Simulation summary

crystal  space group  case  theory  remark  magnetic moment per atom [μB per atom]  measured
cubic perovskite LaCrO3  -  -  HSE06 hybrid DFT  not the ground state  0.6  -
FeI2  -  sheet, +1% biaxial strain in its plane  DFT (PBEsol)  not the ground state  1.3  -
VS2  P-3m1  on the lattice of SnS2  DFT (PBEsol)  -  0.3  -
BaMn2Sb2  I4/mmm  -  DFT (PBEsol)  -  0.0  -
Ti3VO8  Cmmm  +2.4% biaxial strain parallel to (001), zero out-of-plane strain  TPSS  -  0.1  -
Fe6SnAs  P-6m2  (0001) in-plane biaxial strain of -2%  DFT (PBE)  -  1.8  -
La2NiO4  I4/mmm  -  SCAN  -  0.2  -
KTiS2  R-3m  -  DFT (PBE)  -  0.2  -
L10 NiFe  P4/mmm  uniaxial [001] strain of -0.75%  DFT (PBE)  -  1.6  unstrained Fe0.5Ni0.5 (alloy, Fm-3m): saturation moment per atom = 1.69 μB (experimental value quoted from Swartzendruber et al.)
NiCu2Ru  P4/mmm  -  DFT (PBE)  -  0.4  -
BaMnWSnO6  F-43m  -  DFT (PBEsol)  -  0.5  -
CuBrCl  -  isolated sheet  PBE+U  -  0.3  -